DFT results

PbCdSeTe in R3m, rhombohedral, under uniaxial strain of -1.5% in the [11-20] direction by r2SCAN -> E$_{strained}$ − E$_{unstrained}$ 1.194 meV per atom, σ (uniaxial, tension positive) -0.849 GPa
orthorhombic LaLuO$_{3}$, (010) biaxial strain, ε$_{∥}$ = +1.6%, ε$_{⊥}$ = 0 by MACE-MPA-0 (machine-learned potential) -> E$_{strained}$ − E$_{unstrained}$ 8.011 meV per atom, average in-plane stress (σ$_{xx}$ + σ$_{yy}$)/2 (tensile > 0) 5.274 GPa
NbGe$_{2}$ in Fddd, orthorhombic by PBE -> average volume per atom 16.5 A^3/atom
TiBr3, sheet by WC -> calculated band gap 0.00 eV
beta-Ti by PBE (remark: doubtful: the cell is unstable against strain in DFT) -> c$_{11}$ 92.93 GPa, c$_{12}$ 114.1 GPa, c$_{44}$ 41.35 GPa
Sr$_{4}$AlTaO$_{8}$ in C2/m, monoclinic by vdW-DF-cx -> calculated band gap 2.95 eV
FeSbO$_{4}$ in Cmmm, orthorhombic, under uniaxial strain of +2.4% in the [010] direction by HSE06 -> magnetization M 0.00 μB per atom
Ga$_{2}$NP in Cm, monoclinic by PBEsol -> ΔE$_{f}$ -0.34 eV/atom
Cd$_{2}$Hg$_{2}$S$_{2}$TeSe in Pm, monoclinic by Stillinger-Weber (force field) -> average volume per atom 27.7 A^3/atom
Zr$_{2}$VWSe$_{8}$, nanosheet, under an in-plane biaxial strain of +3.6% by PBE (remark: not the ground state) -> electronic density of states near the Fermi level (within about 0.2 eV) 0.651 states/eV per atom, spin polarization around the Fermi energy 39.02 %, maximum local spin moment 1.704 μ_B
NaCuInS3 in Imm2 by MACE-MPA-0 (machine-learned potential) -> lowest Γ-point phonon frequency excluding acoustic modes (imaginary reported as negative) -163.8 cm-1
CsBSe$_{3}$ in P2$_{1}$/c, monoclinic, under uniaxial strain of -2% in the [010] direction by MACE-MPA-0+D3(BJ) (machine-learned potential) -> E$_{strained}$ − E$_{unstrained}$ 0.692 meV per atom, σ (uniaxial, tension positive) -0.387 GPa
Ga$_{2}$AlAsSb$_{2}$ in P3m1, trigonal by PET-OMat-S (machine-learned potential) -> ΔE$_{f}$ -0.21 eV/atom
Cu$_{4}$In$_{3}$GaO$_{8}$ in P2/m, monoclinic, under uniaxial strain of +1% in the [100] direction by PBEsol (remark: doubtful) -> hole conductivity effective mass (directional harmonic mean) 2.710 m_0
In$_{2}$GaN$_{3}$ in I4/mmm, tetragonal, at the lattice parameters of Sc$_{2}$GaN$_{3}$ by PBE (remark: doubtful) -> conduction-band effective mass 0.27 m_0
ordered Sn$_{0.5}$Si$_{0.5}$O$_{2}$ in Cmmm, orthorhombic, (010) biaxial strain, ε = -1.5% by PBEsol -> total (electronic + ionic) dielectric constant 12.7
Sc$_{2}$TaVO$_{8}$ in I-4, tetragonal, (001) biaxial strain, ε = -3% by PBEsol -> calculated band gap 2.43 eV
tetragonal MoO$_{2}$ by MACE-MPA-0 (machine-learned potential) -> average volume per atom 12.2 A^3/atom [measured: volume = 11.02 Å³/atom (diffraction)]
CuGaBTe4 in I-4 by PBE -> electronic density of states near the Fermi level (within about 0.2 eV) 0.392 states/eV per atom
BeCd2HgTe4 in Pmm2 by PBEsol -> ΔE$_{f}$ -0.28 eV/atom
TiSnSe$_{4}$, nanosheet by PET-OMat-S (machine-learned potential) (remark: without LO-TO splitting) -> ω$_{max}$(Γ) 268 cm-1
YInF6 in P4/mmm by PET-MAD-S 1.6 (machine-learned potential) -> ΔE$_{f}$ -3.59 eV/atom
ordered W$_{0.5}$Mo$_{0.5}$Se$_{2}$ in P-6m2, hexagonal, (0001) biaxial strain, ε = -3.6% by rev-vdW-DF2 -> unit-cell parameter a 3.184 Å, unit cell dimension c 13.29 Å, theoretical density 8.480 g/cm3, average nearest-neighbor distance 2.523 Å, shortest center-to-vertex distance in the Se coordination polyhedron 2.518 Å, maximum first-shell bond length around selenium 2.527 Å
Sn$_{2}$TeO$_{5}$ in C2/c, monoclinic by PBE -> conduction-band effective mass 0.43 m_0
c-BN, under uniaxial strain of +2.4% in the [110] direction by non-SCC DFTB (tight binding) -> lowest Γ-point phonon frequency excluding acoustic modes (imaginary reported as negative) 772.8 cm-1
LaTaO$_{4}$ in Cmmm, orthorhombic, at the lattice parameters of YTaO$_{4}$ by LAK -> calculated band gap 2.96 eV
HgO in P3$_{2}$21, trigonal, (0001) biaxial strain, ε = +1.5% by LDA (remark: without LO-TO splitting) -> ω$_{max}$(Γ) 561 cm-1
rock-salt AgF in Fm-3m, -1.2% uniaxial strain along [001] by LDA (remark: without LO-TO splitting) -> ω$_{max}$(Γ) 236 cm-1 [measured: unstrained AgF (Fm-3m): zone-centre TO phonon = 176 cm⁻¹ (low temperature)]
PbSi2S in Cm, at 3 GPa by PBE -> electronic density of states near the Fermi level (within about 0.4 eV) 0.303 states/eV per atom
PbCaNbSnO$_{6}$ in F-43m, cubic by SevenNet-0 (machine-learned potential) -> ΔE$_{f}$ -2.03 eV/atom
ordered Mg$_{0.375}$Zn$_{0.625}$O in Cm, monoclinic by PBE -> ΔE$_{f}$ -1.88 eV/atom
NbO in Pm-3m, +1% biaxial strain in the (001) plane by LDA -> calculated band gap 0.00 eV [measured: unstrained NbO (Pm-3m): band gap = 0 eV (a metal, no gap)]